DFT results

Compound & Space group & System & observed & Method & Remark & E_form [eV/atom] \\
\hline
FeNiAl₂ & P4/mmm & - & AlFe0.5Ni0.5 (alloy, Pm-3m): formation enthalpy = -89 kJ/mol (high-temperature direct synthesis calorimetry) & SCAN & doubtful: it includes the strain energy of another functional's geometry & -0.58 \\
Ge₆SnS₃Se₄ & Cm & - & - & GGA-PBEsol & - & -0.27 \\
Zr3ZnP & Cmcm & - & - & PET-MAD-S 1.6 (machine-learned potential) & doubtful: it relaxed to a cell whose proportions differ from the given one's by over 8% & -0.75 \\
In₄Sb₃Se & Pmm2 & - & - & PET-OMat-S (machine-learned potential) & - & -0.07 \\
TiV₅ & Cmmm & - & - & HSE06 hybrid DFT & - & 0.05 \\
HgSnGaF₆ & P3 & - & - & r2SCAN+rVV10 & - & -2.27 \\
AgAlSeSO8 & C2/m & C2/m order with 0% unlike pairs & - & GGA-PBEsol & - & -1.37 \\
La₅Zn₂Sn & I4/mcm & - & - & PET-OMat-S (machine-learned potential) & - & -0.38 \\
CeNi₂In & Fm3̄m & - & - & optPBE-vdW & - & -0.34 \\
AgPb2As3 & Cc & - & - & WC & doubtful: it includes the strain energy of another functional's geometry & 0.22 \\
La₃Cu₃Bi₄ & I4̄3d & - & - & HSE06 hybrid DFT & doubtful: it includes the strain energy of another functional's geometry & -0.83 \\
Ru₄Ag₂CuNi₅ & Cm & Cm order with 33% unlike pairs & - & GGA-PBEsol & - & 0.40 \\
C₆H₁₂Cl₂HgN₄S₃ & P1̄ & - & - & rVV10 & doubtful: the cell isn't fully relaxed & -0.22 \\
Sr₄Al₅Cd & Amm2 & - & - & SevenNet-0 (machine-learned potential) & doubtful: it relaxed to a cell whose proportions differ from the given one's by over 8% & -0.22 \\
NbSn₂ & P6₄22 & - & - & GGA-PBEsol & - & -0.19 \\
MgZn₆Te₇ & R3m & - & - & GGA-PBEsol & - & -0.45 \\
PdNi6 & R-3m & - & - & MACE-MPA-0 (machine-learned potential) & - & 0.06 \\
FrRb₂NbTe₄ & I4̄2m & - & - & HSE06 hybrid DFT & - & -0.90 \\
YVIr2Sb2 & Pmn21 & - & - & r2SCAN+rVV10 & doubtful: it includes the strain energy of another functional's geometry & -0.77 \\
Ti₂Al₃Pt₃ & R3̄m & - & - & AM05 & doubtful: it includes the strain energy of another functional's geometry & -0.71 \\
CuMn₂InTe₄ & I4̄2m & - & - & SevenNet-0 (machine-learned potential) & - & -0.22 \\
Ba₂HfMoO₆ & Fm3̄m & - & - & GGA-PBEsol & - & -3.00 \\
PdIn₂ & I4/mcm & - & - & DFT-LDA & doubtful: it includes the strain energy of another functional's geometry & -0.42 \\
WPt₂SSe₅ & P3m1 & - & - & r2SCAN meta-GGA & doubtful: it includes the strain energy of another functional's geometry & -0.36 \\
Sc₄SnSb₂Se & I4̄2m & - & - & MACE-MPA-0 (machine-learned potential) & - & -0.50 \\
Ti₂MoNi & P4/mmm & - & - & revTPSS & - & -0.26 \\
Hg₃ZnS₄ & Amm2 & Imm2 order & - & r2SCAN meta-GGA & - & -0.37 \\
AgPbSeF & P4/nmm & - & - & SCAN & doubtful: it includes the strain energy of another functional's geometry & -1.09 \\
HfNb₃Pt₈ & Immm & - & - & AM05 & doubtful: it includes the strain energy of another functional's geometry & -0.76 \\
BaAgPO₄ & I4̄ & - & - & HSE06 hybrid DFT & - & -2.30 \\
Ca2AuGe2 & C2/m & - & - & r2SCAN meta-GGA & - & -0.77 \\
Fe₅Ni₇ & C2/m & - & - & TM & doubtful: it includes the strain energy of another functional's geometry & -0.03 \\